Within PET-OMat-S (machine-learned potential), TaSeS (Pm) (remark: doubtful: it includes the strain energy of another functional's geometry) is found to have a ΔEf of -0.92 eV per atom.

Within DFT-r2SCAN, W₄Ir₂PtAg (Pmm2) (under biaxial strain of -0.5% in the (001) plane) is found to have a maximum first-shell bond length around iridium of 2.866 Å and a strain component in the direction normal to (001) of 0.373 %.

When unstrained HfSiO4 (I41/amd) is measured, the volume is 10.73 Å³/atom (diffraction). Within MACE-MPA-0 (machine-learned potential), hafnon (hafnium orthosilicate) (under biaxial strain of -0.5% in the (001) plane) is found to have an average volume per atom of 10.9 Å3/atom.

HfTiSn₂S₈ (P3m1) was studied in HSE06+D3(BJ), where its calculated Eg^dir equals 1.500 eV.

Mn₂HgGa (P4/mmm) was studied in MS-B86bl, where its calculated bandgap equals 0.00 eV.

Cd3PCl3 (Pm) was studied in DD-PBE0, where its calculated Eg^dir equals 2.881 eV.

Within DFT-PBEsol, Hf₆Bi₂As (P-62m) is found to have a lowest Γ-point phonon frequency excluding acoustic modes (imaginary reported as negative) of 51.39 cm⁻¹.

Sc₂CoGaGe (C2/m) (uniaxial strain ∥ [100]: -4.5%) was studied in DFT-r2SCAN, where its N(E) within ~0.2 eV of EF equals 0.567 states/eV per atom, its strain energy equals 17.20 meV atom⁻¹ and its longitudinal stress in uniaxial tension (+) or compression (−) equals -7.256 GPa.

C₁₈H₁₄O₂S₂ (P-1) (at 1 GPa) was studied in r²SCAN+D3(BJ)-ATM, where its calculated Eg^dir equals 1.151 eV.

Y₃CuAg₂Al₃ (P-62m) was studied in DFT-PBEsol, where its ΔEf equals -0.47 eV per atom.

In experiments on C4H10NO5Re (Pca21), a = 12.44, b = 5.748, c = 11.042 Å (100 K, diffraction, on the paper's own axes). Within r²SCAN+D3(BJ), C4H10NO5Re (Pca21) (at 1.5 GPa) is found to have a unit-cell parameter a of 12.08 Å, a b of 5.481 Å, a length of lattice vector c of 10.81 Å, a D_calc of 3.141 g/cc, a mean NN distance of 1.247 Å and a min. H–1NN distance of 1.028 Å.

Measurements on HgSe (F-43m) find a band gap of 0.0 eV (zero-gap material). Within HSE12s, rocksalt mercuric selenide (Fm-3m) is found to have a calculated bandgap of 0.00 eV.